Computed values

LiInSnO$_{4}$ [No. 26] | PBEsol | atomic volume 12 Å^3/atom
WTiO$_{4}$ [No. 119], at 20 GPa | optB88-vdW | mean density of states in a window of roughly ±0.2 eV centred on E$_{F}$ 0.238 states/eV per atom
La$_{2}$YAlO$_{6}$ [No. 187] | MACE-MPA-0 (machine-learned potential) | lowest ω$_{opt}$(Γ) (< 0 if imaginary) -187.1 1/cm
C15 CaIr$_{2}$ | TPSS (remark: doubtful: it includes the strain energy of another functional's geometry) | E$_{form}$ -0.4 eV per atom
AuAg2In2 [Aea2], at 8 GPa | LAK (remark: doubtful) | mean density of states in a window of roughly ±0.2 eV centred on E$_{F}$ 0.355 states/eV per atom
NaLiSe$_{2}$ [No. 156] | r²SCAN | atomic volume 23 Å^3/atom
Cs$_{2}$PbCdCl$_{6}$ [No. 123] | PBE | harmonic mean of the directional hole effective masses 0.245 m_0
AgCuSn [No. 139] | PBE | atomic volume 19 Å^3/atom
In4TeSeS2 [P3m1] | PBE+D3(BJ) | elastic constant C$_{44}$ 11.36 GPa
AgInTeSe [No. 24] | PBE | E$_{form}$ -0.3 eV per atom
VPtS2Se2, sheet | PW91 | mean density of states in a window of roughly ±0.2 eV centred on E$_{F}$ 0.382 states/eV per atom | spin polarization near the Fermi level 78.38 % | highest spin moment of any atom 1.367 μB
PtCu$_{2}$O$_{4}$ [No. 88] | PBEsol | atomic volume 11 Å^3/atom
FeGa$_{2}$ [No. 123] | PBE | magnetization M 0.6 μB per atom
TaNBr [No. 160], at 1 GPa | optB88-vdW | atomic volume 16 Å^3/atom
HfTi$_{2}$TaO$_{8}$ [No. 6] | r²SCAN | average of the 6 shortest interatomic distances from the Ta site 2.000 Å
Ga$_{2}$AlAsSb$_{2}$ [No. 44], -1% biaxial strain in the (001) plane | MS2 | E$_{strained}$ − E$_{unstrained}$ 1.725 meV per atom | mean in-plane stress σ$_{∥}$ (positive = tensile) -1.146 GPa
InGa$_{2}$Sb$_{3}$ [No. 156] | LDA (remark: doubtful) | elastic constant C$_{44}$ 25.25 GPa | Poisson's ratio (Hill) 0.278 | H$_{V}$ (empirical estimate) 4.059 GPa | longitudinal wave velocity of the polycrystalline aggregate 3.898 km s⁻¹ | polycrystalline shear wave velocity 2.161 km s⁻¹ | Θ$_{D}$ (elastic) 231.2 K
GaAlN$_{2}$ [No. 156], -1.5% biaxial strain in the (0001) plane | WC | calculated bandgap energy 2.9 eV
CdCuAl4O8 [F-43m], -1% biaxial strain in the (001) plane | vdW-DF | magnetization M 0.1 μB per atom
Fe$_{2}$Ni [No. 12], +1% biaxial strain in the (001) plane | MEAM (force field) | E$_{strained}$ − E$_{unstrained}$ 1.398 meV per atom | mean in-plane stress σ$_{∥}$ (positive = tensile) 1.869 GPa
WS$_{2}$, freestanding sheet | r²SCAN (remark: without LO-TO splitting) | highest-frequency Γ mode without LO–TO splitting 436 1/cm
LiV$_{2}$ZnO$_{6}$ [No. 146] | PBE+U | atomic volume 10 Å^3/atom
Au [No. 225] | PBE | atomic volume 18 Å^3/atom [measured: volume 16.96 Å³/atom (diffraction)]
IrAg3 [Pmm2] | PBEsol | mean density of states in a window of roughly ±0.2 eV centred on E$_{F}$ 0.742 states/eV per atom | spin polarization near the Fermi level -2.05 % | highest spin moment of any atom 0.137 μB